First-principles data

According to PET-OMat-S (machine-learned potential), monoclinic copper germanium sulfide in #9 (-1.5% (001) biaxial strain) (remark: without LO-TO splitting) has a maximum zone-center phonon frequency (no LO-TO splitting) of 385 cm-1. At the PET-OMat-S (machine-learned potential) level, orthorhombic Sc5Cr intermetallic in #65 (remark: not the ground state; without LO-TO splitting) shows a maximum zone-center phonon frequency (no LO-TO splitting) of 240 cm-1. According to SevenNet-0 (machine-learned potential), tetragonal BeBa3N2O in #123 (remark: without LO-TO splitting) has a maximum zone-center phonon frequency (no LO-TO splitting) of 1272 cm-1. According to PBEsol, orthorhombic NiSi (nickel monosilicide) in #59 (remark: without LO-TO splitting) has a maximum zone-center phonon frequency (no LO-TO splitting) of 416 cm-1. Experimentally, NiSi (Pnma) has a highest zone-centre phonon of 398 cm⁻¹ (film, Raman scattering at room temperature). According to PBEsol, tetragonal ordered InP0.4As0.4Sb0.2 in #119 (remark: without LO-TO splitting) has a maximum zone-center phonon frequency (no LO-TO splitting) of 302 cm-1. According to r²SCAN, Rb2TlInO4 in P2/m (+1% biaxial strain in the (010) plane) (remark: without LO-TO splitting) has a maximum zone-center phonon frequency (no LO-TO splitting) of 460 cm-1. At the PBEsol level, orthorhombic ZrIr2In intermetallic in #47 (remark: without LO-TO splitting) shows a maximum zone-center phonon frequency (no LO-TO splitting) of 254 cm-1. According to r²SCAN, monoclinic gallium(III) selenide (under biaxial strain of +1.6% in the (001) plane, other dimensions fixed) (remark: without LO-TO splitting) has a maximum zone-center phonon frequency (no LO-TO splitting) of 279 cm-1.